| Crystal | Symmetry | Case | Theory | Remark | Result | expt. |
|---|---|---|---|---|---|---|
| LiAlH2 | Cmcm | - | r2SCAN | - | volume 13.2 Å³/atom | - |
| GaAl3P3Sb | Cm | - | HSE06 | - | calculated band gap 1.03 eV | - |
| SrBeSbH | P3m1 | - | PBEsol | - | elastic Debye temperature 364.1 K | - |
| SrPdRhGe2 | I-4m2 | - | LAK | - | density of states within about 0.2 eV of the Fermi level 0.639 states/eV per atom | - |
| Zr3S5Te | P3m1 | +1.5% uniaxial strain along [11-20] | HSE06+D3(BJ) | - | calculated band gap 0.00 eV | - |
| L10 titanium aluminide | - | - | GW (G₀W₀@PBE) | - | density of states within about 0.2 eV of the Fermi level 0.852 states/eV per atom; mean Fermi velocity 4.022 10⁵ m/s | - |
| Ta3ZrW2 | P4/mmm | on the lattice of Ta3NbW2 | HSE06 | - | calculated band gap 0.00 eV | - |
| LaZrCu2Sb2 | P-3m1 | - | r2SCAN | - | formation energy -0.68 eV/atom | - |
| K2NiF4-type dicalcium silicate | I4/mmm | +1% biaxial strain in the (100) plane | r2SCAN | - | volume 10.8 Å³/atom | unstrained Ca2SiO4 (P21/c): volume 12.33 Å³/atom (diffraction) |
| Cu4SSeTe2 | P3m1 | +1% biaxial strain in the (10-10) plane | PBEsol+DMFT | - | calculated band gap 0.00 eV | - |
| InB3P2Sb2 | C2 | - | PBEsol | - | elastic Debye temperature 452.9 K | - |
| ScNiSi | P-62m | - | r2SCAN | - | formation energy -0.81 eV/atom | - |
| InGaTe2 | I4/mcm | - | MACE-MPA-0 (machine-learned potential) | without LO-TO splitting | highest zone-center phonon 209 cm-1 | - |
| Ti2Pd2GeSi | R3m | -1.2% biaxial strain in the (0001) plane | r2SCAN | - | strain normal to the (0001) plane 0.913 % | - |
| Br3F | Cmc21 | - | sX-LDA | - | electron effective mass 0.65 m_e | - |
| CuAuSn | I4/mmm | - | r2SCAN | - | formation energy -0.07 eV/atom | - |